## Ta5Rh4Pt (P4/mmm), (110) surface, 4.0 Å film
PBEsol results
surface energy: 2.81 J/m²

## Ruddlesden–Popper Sr3Ti2O7 (I4/mmm), Au substituting for Ti, 1 in 8
AK13 results
remark: doubtful
net spin moment of the cell: 0.111 μB
largest spin moment on one atom: 0.051 μB

## AgCrTe2 (R-3m), (10-10) surface, 4.5 Å film
HSE06 results
computed band gap: 0.00 eV

## MnS$_{2}$ (R-3m), 2D slab, 2 layers
LDA results
net magnetic moment: 0.81 μB per atom

## AcKSeTe (R3m), Cl on the Se site ($\mathrm{Cl_{Se}}$), 1 in 7
HSE06+SOC results
computed widest gap near the Fermi level: 2.184 eV
net spin moment of the cell: 0.929 μB
largest spin moment on one atom: 0.055 μB
largest orbital moment on one atom, in size: 0.046 μB

## CrHfN (P4/nmm), Ni on the Cr site ($\mathrm{Ni_{Cr}}$), 1 in 8
r²SCAN results
remark: doubtful
mean distance from the doped site to its nearest neighbour: 2.020 Å

## Pd$_{5}$PtGeSi$_{2}$ (Amm2), Cu on the Pd site ($\mathrm{Cu_{Pd}}$) (site 3 of 3), 1 in 20
HSE06 results
density of states within about 0.4 eV of the Fermi level: 0.140 states/eV per atom

## Ni$_{4}$Si (I4/m), (110) surface, 11.5 Å film
r2SCAN+rVV10 results
surface energy: 3.02 J/m²

## ZrCu$_{2}$S$_{3}$ (C2/m)
r²SCAN results
remark: doubtful
hole mass (harmonic mean over directions): 1.078 m_e

## GeBi$_{2}$Te$_{4}$ (R-3m), Pt on the Ge site ($\mathrm{Pt_{Ge}}$), 1 in 4
r2SCAN+rVV10 results
lattice constant a: 4.315 Å
lattice constant c: 41.77 Å
mean distance from the doped site to its 6 nearest neighbours: 2.824 Å
change in volume per atom: -1.622 %

## Nb$_{3}$Ta$_{5}$C$_{8}$ (P4/mmm), neutral Ta vacancy ($\mathrm{V_{Ta}}$) (site 2 of 2), 32-atom cell
PBEsol results
density of states within about 0.4 eV of the Fermi level: 0.321 states/eV per atom

## A15 NiV$_{3}$, Zr on the vanadium site ($\mathrm{Zr_{V}}$), 1 in 24
PET-MAD-S 1.6 (machine-learned potential) results
substitution energy: 1.04 eV

## Nb$_{2}$Ba$_{2}$O$_{7}$ (C2/m), (110) surface, 6.2 Å film
r2SCAN+rVV10 results
ionization potential: 6.17 eV

## GaCo$_{3}$ (I4/mmm), (100) surface, 5.4 Å film
r2SCAN+rVV10 results
net magnetic moment: 1.32 μB per atom

## YCa$_{4}$Se$_{5}$ (I4/mmm), (001) surface, 14.6 Å film
PBEsol results
work function: 2.75 eV

## AlPt$_{5}$ (P-62m), (10-10) surface, 16.6 Å film
PBEsol results
density of states within about 0.2 eV of the Fermi level: 1.064 states/eV per atom

## MoWTe$_{4}$ (Pmn2$_{1}$), 2D slab, 2 layers
rev-vdW-DF2 results
density of states within about 0.2 eV of the Fermi level: 0.205 states/eV per atom

## Au$_{2}$SeCl$_{2}$ (P-1)
r2SCAN+D3(BJ) results
volume: 23.3 Å³ per atom

## VSiSb (P4/nmm)
rSCAN results
density of states within about 0.4 eV of the Fermi level: 0.252 states/eV per atom

## AuPdZr$_{4}$ (P4/mmm), neutral Au on the Pd site ($\mathrm{Au_{Pd}}$), 24-atom cell
r²SCAN results
mean outward shift of the defect site's first shell of neighbours: 0.030 Å
largest shift of a host atom: 0.032 Å

## NdZnAsO (P4/nmm), (100) surface, 8.0 Å film
PBEsol results
remark: doubtful: the gap is so narrow that the bands may be crossed or inverted
computed band gap: 0.04 eV
lab value: bulk NdZnAsO (P4/nmm): band gap = 1.9 eV (optical)

## Mo$_{3}$TaCN (Imm2), (100) surface, 4.3 Å film
PBEsol results
surface energy: 2.29 J/m²

## V$_{2}$PdTe$_{6}$, Ir on the vanadium site ($\mathrm{Ir_{V}}$) in a sheet, 1 in 6
LDA results
remark: doubtful
work function: 5.00 eV

## InBi (P4/nmm), Re substituting for In, 25% Re
HSE03 results
density of states within about 0.4 eV of the Fermi level: 0.535 states/eV per atom